Calculated properties

At the MACE-MPA-0 (machine-learned potential) level, W₂GeSi₃ (P4mm) shows a mean atomic volume of 13.9 Å³/atom.

At the MACE-MPA-0+D3(BJ) (machine-learned potential) level, In₃AlSe₄ (P3m1) shows a mean atomic volume of 28.8 Å³/atom.

According to GGA-PBE, MgZnO₂ (R3̄m) has a mean atomic volume of 9.9 Å³/atom.

According to SCAN, Sr₂ZrSnO₆ (I4/m) has a mean atomic volume of 13.6 Å³/atom.

According to r²SCAN, tetragonal SrZrO3 (I4/mcm) has a mean atomic volume of 13.9 Å³/atom. In experiments on SrZrO3 (Pnma), the volume is 13.79 Å³/atom (diffraction).

At the GGA-PBE level, K₂LaScNb₄O₁₂ (I4/mmm) shows a mean atomic volume of 13.1 Å³/atom.

At the GGA-PBEsol level, W₂HfTiO₈ (Pmmm) shows a mean atomic volume of 11.3 Å³/atom.

At the SevenNet-0 (machine-learned potential) level, RuCuAl4 (P4/nmm) shows a mean atomic volume of 16.8 Å³/atom.